First-principles data

According to DFT (r2SCAN), the (110) cubic InMgSrBa surface (space group F4̄3m) (d_slab = 5.8 Å) has a computed band gap of 0.00 eV.
At the HSE12 level, the (010) orthorhombic ZnCd₂Se₃ surface (space group Imm2) (d_slab = 6.3 Å) shows a computed band gap of 2.65 eV. Experiment gives bulk ZnCd2Se3 (alloy, P63mc) a band gap of 1.99 eV (295 K, photoluminescence).
At the DFT (r2SCAN) level, orthorhombic Ga₃AlLa₃ (space group Imm2) shows a computed band gap of 0.00 eV.
According to DFT (PBEsol), monoclinic InAl₃As₃Bi (space group Cm) has a computed band gap of 0.00 eV.
At the PBEsol+DMFT level, the (100) surface of SrCoSi (space group P4/nmm) (3.9 Å film) shows a computed band gap of 0.00 eV.
According to HSEsol, the (001) monoclinic WYN₃ surface (space group C2/c) (d_slab = 11.6 Å) has a computed band gap of 2.57 eV.
According to vdW-DF3-opt2, cubic SnNiPdZr (space group F4̄3m) has a computed band gap of 0.00 eV.
At the hybrid DFT (HSE06) level, orthorhombic BiCuS₂ (space group Fdd2) shows a computed band gap of 0.71 eV. As measured, BiCuS2 (Pnma) has a band gap of 1.65 eV.
According to hybrid DFT (HSE06), tetragonal Zr₂SiGeO₈ (space group I4̄m2) has a computed band gap of 6.53 eV.
According to hybrid DFT (HSE06), the (001) triclinic Ni₂SeTe₂ surface (space group P1̄) (d_slab = 14.9 Å) has a computed band gap of 0.00 eV.
At the hybrid DFT (HSE06) level, a slab cut parallel to the (101) plane of CoNb₂ (roughly 10 Å in thickness, outermost Co sites occupied by Mn) shows a computed band gap of 0.00 eV.
At the hybrid DFT (HSE06) level, the (010) monoclinic potassium cyanide surface (space group Cc) (d_slab = 10.9 Å) shows a computed band gap of 6.54 eV.
According to TASK, trigonal Na₂RbCs₃As₂ (space group P3m1) has a computed band gap of 1.95 eV.
According to HISS, orthorhombic RuMo₂Nb₃ (space group Cmmm) has a computed band gap of 0.00 eV.
At the DFT (r2SCAN) level, Heusler SnRu₂Cr (remark: not the ground state) shows a computed band gap of 0.00 eV.
At the DFT (r2SCAN) level, the (010) surface of KAs2 (space group C2/m) (10.9 Å film) shows a computed band gap of 0.29 eV.
At the hybrid DFT (HSE06) level, monoclinic Sn₄SeSTe₂ (space group Pm) shows a computed band gap of 0.89 eV.
At the vdW-DF3-opt2 level, cubic Rh₃W (space group Pm3̄m) shows a computed band gap of 0.00 eV.
At the HSE12s level, the (100) surface of B19 TiAu (space group Pmma) (13.8 Å film) shows a computed band gap of 0.00 eV.
According to SOGGA, a freestanding sheet of monoclinic Sn₂Ti₂ZrS₁₀ (space group C2/m) (2-layer slab) has a computed band gap of 0.49 eV.
At the HISS+SOC level, a slab cut parallel to the (112̄0) plane of PtCsF₆ (around 8 Å in thickness, indices relative to the ordered structure's axes, outermost F exchanged for Cl) shows a computed band gap of 0.00 eV.
At the hybrid DFT (HSE06) level, the (010) monoclinic ScLuY₂O₆ surface (space group P2₁/c) (d_slab = 10.9 Å) shows a computed band gap of 4.66 eV.
At the hybrid DFT (HSE06) level, hexagonal barium digermanide (space group P6/mmm) shows a computed band gap of 0.00 eV. In the lab, BaGe2 (orthorhombic, Pnma) shows a band gap of 1.0 eV.
At the HISS level, the (110) surface of Rh4Al (space group I4/m) (4.2 Å film) shows a computed band gap of 0.00 eV.
According to hybrid DFT (HSE06), the (100) orthorhombic yttrium nickelate perovskite surface (d_slab = 5.5 Å) has a computed band gap of 1.71 eV.
According to MS1, the (112̄0) hexagonal Ta₂CN surface (space group P6̄m2) (d_slab = 7.4 Å) has a computed band gap of 0.00 eV.
At the HISS level, a sheet of In6TeS2Se3 (space group Cm) (1 layer) shows a computed band gap of 2.59 eV.
At the HSE12 level, the (110) surface of Sr2AgZn (space group P4/mmm) (5.4 Å film) shows a computed band gap of 0.00 eV.
At the hybrid DFT (HSE06) level, Li8Ba2Bi3Sb (space group Pm) shows a computed band gap of 0.86 eV.
At the hybrid DFT (HSE06) level, tetragonal VYSe₄ (space group I4₁/a) shows a computed band gap of 0.91 eV.
At the DFT (PBEsol) level, the (100) monoclinic Zn₃Sr surface (space group C2/m) (d_slab = 15.2 Å) shows a computed band gap of 0.00 eV.
At the PBEsol+DMFT level, the (001) cubic GaCo₄Se₈ surface (space group F4̄3m) (d_slab = 10.0 Å) shows a computed band gap of 0.00 eV.